DFT results

Experiment gives Ba3LaRu2O9 (P63/mmc) an ordered moment of 1.4 μB (6-layer polytype, for Ru, 1.6 K, neutron powder diffraction). Calculations on hexagonal perovskite Ba3LaRu2O9 with r2SCAN meta-GGA yield a largest on-site spin moment (sphere-integrated) of 1.35 μ_B and an energy change from the most favourable altermagnetic order to the most favourable competing order of -109 meV per magnetic atom.
With r2SCAN+rVV10, we obtain for CdMnIn4S8 (No. 81) a largest on-site spin moment (sphere-integrated) of 4.20 μ_B.
Calculations on Ta5Fe6Al (No. 71) with r2SCAN meta-GGA yield a largest on-site spin moment (sphere-integrated) of 1.58 μ_B and an energy change from the most favourable altermagnetic order to the most favourable competing order of -61 meV per magnetic atom.
Calculations on NH4MnAs3S6 (No. 146) with r2SCAN meta-GGA yield a largest on-site spin moment (sphere-integrated) of 4.31 μ_B.
Calculations on Mn4CuGaC2 (No. 187) with r2SCAN meta-GGA yield a largest on-site spin moment (sphere-integrated) of 2.60 μ_B and an energy change from the most favourable altermagnetic order to the most favourable competing order of -7.1 meV per magnetic atom.
Calculations on La3CoAlS7 (No. 173) with r2SCAN meta-GGA yield a largest on-site spin moment (sphere-integrated) of 2.44 μ_B and an energy change from the most favourable altermagnetic order to the most favourable competing order of -2.2 meV per magnetic atom.
With r2SCAN meta-GGA, we obtain for Gd3MgAlS7 (P63) a largest on-site spin moment (sphere-integrated) of 6.98 μ_B, an average spin splitting in the highest 1 eV of occupied states of 0.009 eV, a mean spin splitting ⟨ΔE_s⟩ of the empty bands (lowest 1 eV) of 0.005 eV and an energy change from the most favourable altermagnetic order to the most favourable competing order of 0.1 meV per magnetic atom.
With r2SCAN meta-GGA, we obtain for BaLaCu2O5 (No. 123) a largest on-site spin moment (sphere-integrated) of 0.63 μ_B.
With r2SCAN+U, we obtain for SrAg2PuF8 (No. 47) a largest on-site spin moment (sphere-integrated) of 3.56 μ_B.
With r2SCAN meta-GGA, we obtain for Fr2Pt3O8 (No. 12) a largest on-site spin moment (sphere-integrated) of 0.22 μ_B.
Calculations on BaFeRuO6 (No. 149) with r2SCAN+U yield a largest on-site spin moment (sphere-integrated) of 3.87 μ_B.
With r2SCAN meta-GGA, we obtain for MoFeP (P21/m) a largest on-site spin moment (sphere-integrated) of 1.50 μ_B.